Formula, Space group, System, Functional, Bulk modulus [GPa], experiment
NiMoN2, P63/mmc, -, r2SCAN, 285, -
Al2 Cl1 F1 O2, No. 4, -, r²SCAN+rVV10, 19, -
BaMnAsF, P4/nmm, -, r2SCAN, 53, -
B1 Ir2 Y1, No. 180, -, PBE, 190, -
Au4 F1 O8 Rb5, No. 47, -, r2SCAN, 54, -
Re1 Ta1 V1, No. 107, -, r2SCAN, 261, -
Ga1 Pt2 Rh1, No. 139, NSP calculation, r2SCAN, 233, -
Ce1 Cu3 O12 Os4, No. 204, -, r²SCAN+U, 240, -
LiSbO3, Pnna, -, r2SCAN, 116, -
Hg1 P1 Pt5, No. 123, -, r2SCAN, 218, -
Ca3Al2As4, C2/c, -, r2SCAN, 55, -
Ge2 Si1 Tc3 Ti3, No. 189, -, r2SCAN, 209, -
B2 Ru1, No. 59, -, PBE, 287, bulk modulus 281 GPa (X-ray diffraction under pressure)
Eu6 F1 N1 Sn2, No. 225, -, r2SCAN, 48, -
LuInIr2S6, R3, -, r2SCAN, 110, -
Re1 Si1 Y1, No. 62, -, r2SCAN, 130, -
Co1 Ni1 Se2, No. 164, -, PBE, 124, -
K2CN2, C2/m, -, r²SCAN+rVV10, 37, -
Al1 Cr1 F7 Tl1, No. 63, -, r²SCAN+rVV10, 54, -
Pd2 Si2 Zr1, No. 139, -, r2SCAN, 173, -
Cu1 O6 Ta2, No. 71, -, PBE, 182, -
Be4 Cr1 Fe1, No. 216, NSP calculation, r2SCAN, 194, -
inverse perovskite LiBaF3, -, -, r2SCAN, 80, "bulk modulus 75.9 GPa (powder, equation of state from high-pressure diffraction)"
As2 Rh4 Sb1 Sr1, No. 123, NSP calculation, r2SCAN, 99, -
Mg2 O6 Te1 Ti1, No. 147, -, r²SCAN+rVV10, 60, -
Al3 Cu1 Sc2, No. 166, -, r2SCAN, 100, -
Na2PtO2, Immm, -, r2SCAN, 79, -
Cu2GaSiPS3, Pmn21, -, r2SCAN, 86, -
F1 O10 Sb2 Ta3, No. 1, -, r²SCAN+rVV10, 61, -
Ba1 Lu2 O4, No. 227, -, r²SCAN+rVV10, 123, -
rhombohedral PbZrO3, No. 161, -, r2SCAN, 82, "PbZrO3 (orthorhombic (I), Pbam): bulk modulus 154 GPa (K0' fixed at 4, Birch-Murnaghan fit, X-ray diffraction)"
Fe1 Si1 Ti1, No. 62, -, r2SCAN, 161, -